[LDA] MgCdS2 (space group P4/mmm): volume per atom = 18.3 Å³/atom
[PBE] cubic GeTe (space group Fm-3m): Hill-averaged shear modulus GH = 41.20 GPa, polycrystalline Young's modulus (Hill) = 96.13 GPa, relative total energy (R3m phase taken as zero) = 22.20 meV/atom [expt.: GeTe (R3m): shear modulus = 20 GPa (resonant ultrasound spectroscopy at room temperature), Young's modulus = 50.9 GPa (resonant ultrasound spectroscopy at room temperature)]
[r2SCAN] rock salt HfN (space group Fm-3m): second-order elastic constant C44 = 122.6 GPa, ν_VRH = 0.259, polycrystalline longitudinal elastic wave velocity vl = 6.028 km/s, speed of sound (shear waves, polycrystal) = 3.440 km/s, ΘD (elastic) = 503.0 K [expt.: C44 = 150 GPa (rock salt), Poisson's ratio = 0.25 (cubic), Debye temperature = 421 K (calorimetric)]
[GFN1-xTB (tight binding)] rhombohedral SiSn (space group R3m), -1.5% biaxial strain in the (0001) plane: volume per atom = 26.6 Å³/atom
[PET-MAD-S 1.6 (machine-learned potential)] cubic SrCd4La (space group F-43m): E_form = -0.36 eV/atom
[PBE] NbO (space group Pm-3m), +2% biaxial strain in the (001) plane, other dimensions held: average DOS within approximately ±0.2 eV of the Fermi level = 0.424 states/eV per atom, energy relative to the unstrained structure = 18.07 meV/atom, average in-plane normal stress (+ tensile, − compressive) = 10.96 GPa
[GFN1-xTB (tight binding)] orthorhombic TaWMo2S8 (space group Pmm2), -0.8% uniaxial strain along [001]: volume per atom = 17.0 Å³/atom
[PBE] Al2AsSb (space group P3m1), +1.5% uniaxial strain along [1-100] (remark: without LO-TO splitting): ω_max(Γ) = 342 cm^-1
[PBEsol] Zr3MoN4 (space group Cmmm), +0.75% uniaxial strain along [010]: distance from nitrogen to the furthest atom in its first coordination sphere = 2.280 angstrom, average Poisson strain = -0.117 %
[optB88-vdW] monoclinic WPtSe2Te2 (space group P2/m): calculated band gap = 0.00 eV
[PBE] rhombohedral BiIn2GaO6 (space group R3): lowest Γ-point phonon frequency excluding acoustic modes (imaginary reported as negative) = 104.1 cm^-1
[HSE06@PBE] hexagonal RbCdBr3 (space group P6_3mc): calculated direct band gap = 3.850 eV
[PBE] trigonal MgSn2SSe2 (space group P-3m1): volume per atom = 24.8 Å³/atom
[PBEsol] tetragonal LaAgOSe (space group I4_1md), on the lattice of GdAgOSe: ⟨dNN⟩ = 2.314 angstrom, average distance from the La site to its first coordination shell = 2.142 angstrom
[PBE] trigonal SiGe (space group P3m1), +3.6% uniaxial strain along [11-20]: energy relative to the unstrained structure = 11.72 meV/atom, uniaxial stress (tension positive) = 4.517 GPa
[GFN1-xTB (tight binding)] anatase (TiO2), +1.5% biaxial strain in the (100) plane (remark: doubtful): electron band mass = 1.08 m0 [expt.: unstrained TiO2 (anatase, I41/amd): electron mass = 1 m_e (approximate)]
[PBE] cubic NaScPd6O8 (space group Pm-3): volume per atom = 12.1 Å³/atom
[SCAN] ZrFe6Ge6 (space group P6/mmm), +2.4% biaxial strain in the (11-20) plane: net magnetization = 1.14 Bohr magnetons per atom
[EAM (force field)] rhombohedral Co3Pd (space group R-3m), -1% biaxial strain in the (0001) plane: energy relative to the unstrained structure = 2.503 meV/atom, average in-plane normal stress (+ tensile, − compressive) = -3.331 GPa
[SevenNet-0 (machine-learned potential)] trigonal Ga4Al2N5Sb (space group P3m1): Hill-averaged shear modulus GH = 33.21 GPa, polycrystalline Young's modulus (Hill) = 88.41 GPa, second-order elastic constant C11 = 210.8 GPa, second-order elastic constant C12 = 90.43 GPa, second-order elastic constant C13 = 34.63 GPa, second-order elastic constant C33 = 109.2 GPa
[PBEsol] rhombohedral AgAlGe2O6 (space group R-3): E_form = -1.74 eV/atom
[PBE] tetragonal Hf2Ag (space group I4/mmm), on the lattice of Hf2Cu: average DOS within approximately ±0.2 eV of the Fermi level = 0.392 states/eV per atom, average Fermi velocity = 4.606 10⁵ m/s
[PW91] B1 PbTe, +1.5% uniaxial strain along [001]: volume per atom = 35.5 Å³/atom [expt.: unstrained PbTe (Fm-3m): volume = 33.73 Å³/atom (diffraction)]
[CHGNet 0.3.0 (machine-learned potential)] cubic HfOS (space group F-43m): volume per atom = 15.8 Å³/atom
[PBEsol] SnSi11 (space group P-4m2), +3% biaxial strain in the (001) plane: out-of-plane strain ε⊥ for the (001) orientation = -2.636 %
[PBE] orthorhombic Si3C2 (space group Imm2), at 15 GPa: average DOS within approximately ±0.2 eV of the Fermi level = 0.158 states/eV per atom
[PBEsol] tetragonal NaLaTi2O6 (space group P4/mmm), -2.4% uniaxial strain along [010]: average Poisson strain = 0.682 %
[PBE] Heusler MnCo2Si (space group Fm-3m): average DOS within approximately ±0.2 eV of the Fermi level = 0.316 states/eV per atom, average Fermi velocity = 4.999 10⁵ m/s, spin polarisation near the Fermi level = 99.86 %, maximum site-projected spin moment = 2.902 Bohr magnetons [expt.: ordered moment = 3.6 μB (L21, for Mn)]
[PBE] rhombohedral Ni4AgCuSn2 (space group R-3m), +0.8% uniaxial strain along [1-100]: cell length c = 21.21 angstrom, ρ_calc = 9.420 g cm⁻³, ⟨dNN⟩ = 2.573 angstrom, smallest first-neighbour distance of copper = 2.531 angstrom, distance from copper to the furthest atom in its first coordination sphere = 2.619 angstrom, average Poisson strain = -0.348 %
[HSE06@PBE] monoclinic Mg3Zn5O8 (space group Pm), +1% uniaxial strain along [001]: calculated band gap = 3.38 eV
[MACE-MPA-0 (machine-learned potential)] rhombohedral Mg2BiCl (space group R3m) (remark: without LO-TO splitting): ω_max(Γ) = 249 cm^-1
[PET-OMat-S+D3(BJ) (machine-learned potential)] trigonal Te, -2.4% biaxial strain in the (0001) plane: lowest Γ-point phonon frequency excluding acoustic modes (imaginary reported as negative) = 75.29 cm^-1